Computed values

Formula	Space group	System	Method	Result	experimental value
Ba2Sr2AgAuO4F2	Cm	2 + 2 superlattice	DFT (PBEsol)	relative permittivity εr (electronic contribution, averaged over directions) 3.780; long-wavelength index of refraction (isotropic average) 1.944	-
L12 TiCo3	-	-	SOGGA	volume 11.0 Å³ per atom	volume 11.80 Å³/atom (diffraction)
galena (PbS)	Fm-3m, #225	-	HISS	calculated band gap 1.00 eV	band gap 0.41 eV (cubic, 298 K)
orthorhombic Ag2 S1 Se2 Si1	Cmc2_1, #36	-	DFT (PBEsol)	volume 22.5 Å³ per atom	-
orthorhombic Co1 Fe2 Ir7 Ni2	Cmm2, #35	2/2 superlattice	r2SCAN meta-GGA	magnetization M 0.80 μB per atom	-
monoclinic P2 Ru2 S1 Se1	Pc, #7	2/2 superlattice	SevenNet-l3i5 (machine-learned potential)	bulk elastic modulus 150 GPa	-
tetragonal Ni1 Pt2 Zn1	P4/mmm, #123	-	WC	electronic DOS in a window of about ±0.4 eV centered on the Fermi energy 0.972 states/eV per atom	-
monoclinic Pb1 Se1 Sn1 Te1	Cm, #8	-	HLE17	calculated band gap 1.04 eV	-